Computed values

Q: What does PET-OMat-S (machine-learned potential) give for W2S3Se in #156 (remark: doubtful: it includes the strain energy of another functional's geometry)?
A: The formation energy is -0.74 eV/atom.

Q: What does rev-vdW-DF2 give for Ge2VSbS5 in #156?
A: The formation energy is -0.47 eV/atom.

Q: What does PET-OMat-S (machine-learned potential) give for ReCoSi2 in #4?
A: The formation energy is -0.37 eV/atom.

Q: What does MACE-MPA-0 (machine-learned potential) give for Sr2NbAgO6 in #225?
A: The formation energy is -2.18 eV/atom.

Task: estimate the PBE+U result for NaFeGe3O8 in P-1.
Answer: formation energy -2.04 eV/atom

Task: estimate the PBE result for hexagonal nickel(II) telluride (remark: doubtful: it includes the strain energy of another functional's geometry).
Answer: formation energy -0.18 eV/atom
Experimentally, it has a formation enthalpy of -8.52 kcal/mol, or -0.185 eV/atom (NiAs type, 298 K).

Task: estimate the PW91 result for SnSiO4 in #3 (remark: doubtful: it includes the strain energy of another functional's geometry).
Answer: formation energy -2.03 eV/atom

Task: estimate the MACE-MPA-0 (machine-learned potential) result for GaBC in #187 (remark: doubtful: it relaxed to a cell whose proportions differ from the given one's by over 8%).
Answer: formation energy 0.18 eV/atom

Task: estimate the MACE-MPA-0 (machine-learned potential) result for Nb2WCN2 in P3m1.
Answer: formation energy -0.58 eV/atom

Q: What does PET-OMAD-S (machine-learned potential) give for Ge3Si3N8 in #174?
A: The formation energy is -0.72 eV/atom.

Q: What does MACE-MPA-0 (machine-learned potential) give for ZrNiGe2Si2 in #5?
A: The formation energy is -0.14 eV/atom.

Task: estimate the rev-vdW-DF2 result for CdZnO2 in P4/nmm.
Answer: formation energy -0.94 eV/atom

Q: What does PET-OMat-S (machine-learned potential) give for RuIrNi2Al5 in #25?
A: The formation energy is -0.27 eV/atom.

Q: What does rev-vdW-DF2 give for a 2D sheet of CdSiS3?
A: The formation energy is -0.33 eV/atom.

Task: estimate the PBE result for NbBi in #109.
Answer: formation energy 0.29 eV/atom

Q: What does MACE-MPA-0 (machine-learned potential) give for Co3Ni3P2As4 in #8?
A: The formation energy is -0.35 eV/atom.

Q: What does PBE give for MgTiCl3 in #63?
A: The formation energy is -1.00 eV/atom.

Task: estimate the r2SCAN+SOC result for Y3Sc2InP6 in #156 (remark: doubtful: it includes the strain energy of another functional's geometry).
Answer: formation energy -1.48 eV/atom

Task: estimate the r2SCAN result for scandium tantalate in #7.
Answer: formation energy -3.48 eV/atom

Q: What does MACE-MPA-0 (machine-learned potential) give for lutetium phosphate in #181?
A: The formation energy is -3.17 eV/atom.
Measurements on LuPO4 (I41/amd) find a formation enthalpy of -1956 kJ/mol (powder, 298.15 K, oxide-melt solution calorimetry).

Task: estimate the PET-OMAD-S (machine-learned potential) result for NaCl-type lanthanum monosulfide.
Answer: formation energy -2.07 eV/atom
Experimentally, it has a formation enthalpy of -456 kJ/mol (298 K).

Q: What does PBE+D4 give for gamma-silicon nitride (remark: doubtful: it includes the strain energy of another functional's geometry)?
A: The formation energy is -1.17 eV/atom.
In experiments on it, the formation enthalpy is -776 kJ/mol (powder, oxide melt drop solution calorimetry).

Task: estimate the LDA result for Ti3Ta3Al2C4 in P-3m1 (remark: doubtful: it includes the strain energy of another functional's geometry).
Answer: formation energy -0.78 eV/atom

Q: What does PBE give for tantalum hemicarbide in #60 (remark: doubtful: it includes the strain energy of another functional's geometry)?
A: The formation energy is -0.60 eV/atom.
When Ta2C (P-3m1) is measured, the formation enthalpy is -210 kJ/mol (298.15 K).